Pd6FeMn [P4/mmm] was studied in DFT-r2SCAN, where its volume equals 15 Å³/atom. La6Zn2Ga [Fmmm] was studied in DFT-r2SCAN, where its volume equals 30 Å³/atom. Al4In3Sr11 [Fm-3m] was studied in DFT-r2SCAN, where its volume equals 38 Å³/atom. Within DFT-r2SCAN, Pt5Ba2P [I4mm] is found to have a volume of 22 Å³/atom. Tl4Y3PaTe8 [R-3m] was studied in r2SCAN+rVV10, where its volume equals 34 Å³/atom. Within DFT-r2SCAN, ReK5O6 [C2/m] is found to have a volume of 17 Å³/atom. In5Y4 [P63/mcm] was studied in DFT-r2SCAN, where its volume equals 27 Å³/atom. Within DFT-r2SCAN, AlSrP [Pnma] is found to have a volume of 25 Å³/atom. Within DFT-r2SCAN, Cs2GeF4 [P21/m] is found to have a volume of 30 Å³/atom. Within DFT-r2SCAN, AlGa2PdSc3Ge2 [Amm2] is found to have a volume of 17 Å³/atom. Within DFT-r2SCAN, Nb6NaO15F [Amm2] is found to have a volume of 13 Å³/atom. Zn4Au5Ti [Pmmm] was studied in DFT-r2SCAN, where its volume equals 16 Å³/atom. PtNi3Y4 [Pmm2] was studied in DFT-r2SCAN, where its volume equals 21 Å³/atom. Within r2SCAN+U, Cu2Mn3CrP6O24 [P1] is found to have a volume of 12 Å³/atom. Within DFT-r2SCAN, Ag2CuCa5 [Pbam] is found to have a volume of 29 Å³/atom. MnC10O2N8H8 [P-1] was studied in r2SCAN+rVV10, where its volume equals 11 Å³/atom. In experiments on it, the volume is 11.47 Å³/atom (293 K, diffraction). Within DFT-r2SCAN, InCu2Sc6 [Immm] is found to have a volume of 21 Å³/atom. NpRb2SbTe4 [P2/m] was studied in r2SCAN+rVV10, where its volume equals 38 Å³/atom. GaPdMgY [F-43m] was studied in DFT-r2SCAN, where its volume equals 19 Å³/atom. Within DFT-r2SCAN, CrY3Se6 [Pnnm] is found to have a volume of 23 Å³/atom. U4P3Se [Pmmm] was studied in DFT-r2SCAN, where its volume equals 24 Å³/atom. Within DFT-r2SCAN, ZnCa2Ge3 [Pmm2] is found to have a volume of 22 Å³/atom. La2NiCuGe2 [P-6m2] was studied in DFT-r2SCAN, where its volume equals 22 Å³/atom. Fe2La3Si4 [C2/m] was studied in DFT-r2SCAN, where its volume equals 21 Å³/atom. Na2KSbBr6 [R3] was studied in r2SCAN+rVV10, where its volume equals 32 Å³/atom. In2NbTi [P4/mmm] was studied in DFT-r2SCAN, where its volume equals 19 Å³/atom. Within DFT-r2SCAN, BaCuC2O6 [P-1] is found to have a volume of 13 Å³/atom. Within r2SCAN+rVV10, C10H8N14O10 [P-1] is found to have a volume of 10 Å³/atom. In the lab, it shows a volume of 10.41 Å³/atom (173 K, diffraction). VPd6Au2 [P-62m] was studied in DFT-r2SCAN, where its volume equals 15 Å³/atom. Within DFT-r2SCAN, PbPu3H [Pm-3m] is found to have a volume of 23 Å³/atom. Cr4Ti4Si7 [I4/mmm] was studied in DFT-r2SCAN, where its volume equals 14 Å³/atom. PdNi2Y3 [P4/mmm] was studied in DFT-r2SCAN, where its volume equals 20 Å³/atom.